Computed values

[r²SCAN-L] Ag1 Ge1 In1 Se4 (#82): volume per atom = 26.9 Å3/atom
[r²SCAN+SOC] Zr6PtIn (Pm-3): volume per atom = 21.2 Å3/atom
[DFT (LDA)] P (R-3m): volume per atom = 21.9 Å3/atom; vs experiment: P (Cmce): volume 19.03 Å³/atom (293 K, diffraction)
[DFT (LDA)] Ag2 Hg1 S3 Si1 Te1 (#8): volume per atom = 22.7 Å3/atom